Calculated properties

rhombohedral RbCsO (R-3m) by rev-vdW-DF2 => theoretical band gap 0.6 eV
cubic Ni2Sr (Fd-3m) by DFT-r2SCAN => theoretical band gap 0.0 eV
La2Pt2O7 (Fd-3m) by DFT (LDA) => theoretical band gap 0.9 eV
monoclinic Al2ZnTe4 (Pc) by DFT-HSE06 => theoretical band gap 2.5 eV
tetragonal BiPd2Lu5 (I4/mcm) by DFT-r2SCAN => theoretical band gap 0.0 eV
tetragonal SnCs2F4 (I4mm) by DFT-HSE06 => theoretical band gap 4.3 eV
HfNI (R-3m) by DD-r²SCANH with spin-orbit coupling => theoretical band gap 1.7 eV
orthorhombic Be2SrSi2O7 (Pmn21) by DFT-HSE06 => theoretical band gap 7.4 eV
Rb2ZnSnTe4 (I-42m) by DFT-HSE06 => theoretical band gap 1.4 eV
tetragonal BiSrS2F (P4/nmm) by DFT-HSE06 => theoretical band gap 1.2 eV; vs observed: optical gap = 1.07 eV (at an unstated temperature, by optical absorption, on a powder)
B19 CdMg by DFT-PBE => theoretical band gap 0.0 eV
monoclinic Nb2CuKO6 (C2/m) by DFT-HSE06 => theoretical band gap 3.1 eV
monoclinic Sn3Zn2Na4O10 (Cm) by DFT-r2SCAN => theoretical band gap 2.6 eV
cubic Tc2WZr (Fm-3m) by r²SCAN+rVV10 => theoretical band gap 0.0 eV
LuPdAs (P-62m) by DFT-HSE06 => theoretical band gap 0.0 eV
monoclinic LaPb2O3I (P21/m) by HSE06+D3 => theoretical band gap 2.9 eV